Simulation summary

When HfGeO₄ (space group I4₁/a, No. 88) is calculated with AM05, the volume is 10.3 Å³/atom. Experiment gives it a volume of 10.34 Å³/atom (diffraction).
We ran CAM-B3LYP on cubic BaSnO3 (space group Pm-3m) (on the r2SCAN structure) and found that its calculated least direct gap is 5.95 eV. Measurements on it find a smallest direct gap of 3.57 eV (cubic perovskite, single crystal, 300 K, STEM-EELS).
We ran DFT (LDA) on zinc blende CuCl (remark: without LO-TO splitting) and found that its highest zone-center phonon frequency is 190 cm-1. Measurements on it find a highest zone-centre phonon of 166 cm⁻¹ (4.2 K, inelastic neutron scattering).
When wurtz-kesterite Li₂ZnSnSe₄ is calculated with hybrid DFT (HSE06), the lattice constant a is 6.741 Å, the lattice constant b is 7.082 Å, the lattice constant c is 10.751 Å and the cell angle β is 128.80 degrees. Experiment gives Li2ZnSnSe4 (Pc) a = 6.685, b = 7.03 Å (single crystal, 296 K, single-crystal X-ray diffraction, on the paper's own axes).
We ran HSEsol on KTaO₃ (space group Pm3̄m, No. 221) (remark: the highest of several) and found that its LO phonon at Γ is 827 cm⁻¹.
When Hg₃AsS₄Br (space group P6₃mc, No. 186) is calculated with DFT (LDA), the lattice constant a is 7.380 Å and the lattice constant c is 8.935 Å. Measurements on Hg3AsS4Br (P63mc) find a = 7.43, c = 9.364 Å (hexagonal).
We ran CAM-B3LYP on NaCl-type SnTe (r²SCAN-relaxed geometry) and found that its calculated band gap is 2.29 eV. As measured, SnTe (Fm-3m) has a band gap of 0.18 eV (NaCl type, at L).
We ran r2SCAN with spin-orbit coupling, by independent particles and with the shift to HSE06's gap on α-BiB3O6 (space group C2) (on the r2SCAN structure) and found that its electronic permittivity is 3.33. In the lab, BiB3O6 (C2) shows an electronic permittivity of 2.9 (monoclinic, single crystal, along b, 300 K, polarized IR reflectivity).
When K₃CdB₅O₁₀ (space group P2₁/c, No. 14) is calculated with r2SCANh, the calculated band gap is 5.41 eV.
We ran PBE0 on BaTi₅O₁₁ (space group P2₁/c, No. 14) and found that its lattice constant a is 7.526 Å, its lattice constant b is 14.056 Å, its lattice constant c is 9.933 Å and its cell angle β is 130.31 degrees.
We ran rev-vdW-DF2 on spinel ZnCr₂O₄ and found that its elastic constant C33 is 256 GPa, its elastic constant C44 is 71.2 GPa and its elastic constant C66 is 71.2 GPa.
We ran optB88-vdW on NbFeSb (space group F-43m) and found that its net magnetic moment is 0.00 μB/atom.